In experiments on unstrained SrZrO3 (Pnma), the volume is 13.79 Å³/atom (diffraction). cubic SrZrO3 (No. 221) (+2% biaxial strain parallel to (111)) was studied in MACE-MPA-0 (machine-learned potential), where its volume equals 15 Å³/atom.

Within DFT-PBEsol, Li2FeO3 (No. 36) (remark: doubtful: the gap is so narrow that the bands may be inverted) is found to have a mean electron effective mass of 4.20 m_e.

Within rev-vdW-DF2, NbWTe4 (P-6m2) is found to have a density of states within about 0.2 eV of the Fermi level of 0.589 states/eV per atom.

ScGaO3 (No. 161) was studied in GLLB-SC, where its mean electron effective mass equals 0.49 m_e.

When Sn3N4 (Fd-3m) is measured, the bulk modulus is 158 GPa (powder, high-pressure X-ray diffraction in argon). beta-Sn3N4 (No. 176) was studied in MACE-MPA-0 (machine-learned potential), where its bulk modulus equals 128 GPa.

LaScTiBiO6 (No. 6) was studied in DFT-PBE (remark: doubtful), where its density of states within about 0.2 eV of the Fermi level equals 0.041 states/eV per atom.

Within WC, BaSbCl (Cc) (+1.5% uniaxial strain along [010], other dimensions held) (remark: doubtful: the gap is so narrow that the bands may be crossed or inverted) is found to have a calculated band gap of 0.0 eV.

HfV2TiSi4 (No. 160) was studied in MACE-MPA-0 (machine-learned potential), where its volume equals 15 Å³/atom.